formula	space group	system	theory	work function φ [eV]	experimental value
intermetallic Tm5Co2Au	I4/mcm	(112) facet	r2SCAN	2.9	-
Ba3CrS5 (barium chromium sulfide)	P63/mcm	(10-10) facet	r2SCAN	1.9	-
intermetallic Mg3Ga3Al	Imm2	(010) facet	r2SCAN	4.1	-
Nb2MoB2 (niobium molybdenum boride)	P4/mbm	(100) facet	r2SCAN	4.0	-
Sc5Se6 (scandium selenide)	C2/m	(131) facet	r2SCAN	3.3	-
fcc copper	-	(311) facet	PBEsol	4.6	work function 4.42 eV ((311) face)
C1 N2 Ti6	P42/mnm	(211) facet	r2SCAN	3.4	-
intermetallic V6Mo	R-3	(32-51) facet	r2SCAN	4.3	-
ZrZn	Pm-3m	(211) surface	r²SCAN+rVV10	3.9	-
Sc6Mg3O (scandium magnesium oxide)	R-3m	(01-12) facet	r2SCAN	3.1	-
TlEr3Te2	Immm	(010) surface	r²SCAN+rVV10	3.6	-
intermetallic Y2Ga	Pnma	(110) facet	r²SCAN+rVV10	3.3	-
Ti2Si (titanium silicide)	I4/mcm	(312) facet	r2SCAN	3.9	-
Ca3Zn	Cmcm	(010) surface	r2SCAN	2.9	-
EuRhIn2	Cmcm	(112) surface	r2SCAN	3.7	-
SrPd3P2	C2/m	(20-1) surface	r2SCAN	3.8	-
intermetallic Mn3Ga2Al	Cmmm	(151) facet	r2SCAN	4.4	-
intermetallic SrIrIn5	P4/mmm	(112) facet	r2SCAN	3.7	-
dinickel boride (Ni2B)	I4/mcm	(101) facet, spin polarisation off	r2SCAN	4.9	-
ErIrGe2	Immm	(105) surface	r2SCAN	4.3	-
intermetallic Sr3Cu4Zn4	Immm	(100) facet	r2SCAN	3.2	-
η2-CuAl	C2/m	(31-2) facet	r2SCAN	4.4	-
intermetallic MgCoNi	Imma	(301) facet	r2SCAN	3.8	-
zirconium (Zr)	Fm-3m	(110) facet	r2SCAN	3.2	Zr (P63/mmc): work function 3.93 eV (mean of literature values)
La2Cd6Sn3	P-62m	(10-10) surface	r2SCAN	3.8	-
Sr9Pb3N2 (strontium lead nitride)	P-3m1	(01-11) facet	r2SCAN	2.6	-
BaNbS3 (barium niobium sulfide)	P63/mmc	(10-10) facet	r2SCAN	3.4	-
intermetallic Hf2Pd	I4/mmm	(110) facet	r2SCAN	3.9	-
NbCuSi	Pnma	(101) surface	r2SCAN	4.8	-
intermetallic Y12Pd6Al	Im-3	(411) facet	r2SCAN	3.0	-
Mg2WPt9	P4/mmm	(113) surface	r2SCAN	5.1	-
intermetallic Y4MgAg3	Pmmm	(112) facet	r2SCAN	3.5	-